First-principles data

We ran WC on Y3Al (Pm-3m) and found that its D(E) averaged from about 0.2 eV below to about 0.2 eV above EF is 1.192 states/eV per atom and its mean magnitude of the group velocity on the Fermi surface is 3.028 10⁵ m/s. We ran DFT (PBEsol) on ScHf3Ti2 (Amm2) and found that its enthalpy of formation is 0.03 eV/atom. When CsCl-type PdAl (+1.2% (001) biaxial strain) is calculated with DFT-LDA (remark: doubtful: the k-mesh, or the interpolation on it, may be too coarse), the E_strained − E_unstrained is 0.849 meV per atom and the mean biaxial stress (tension positive) is 1.182 GPa. We ran optB88-vdW on TiSe2 (P63mc) and found that its cell volume per atom is 22.5 Å³ per atom. Experimentally, TiSe2 (P-3m1) has a volume of 21.80 Å³/atom (diffraction).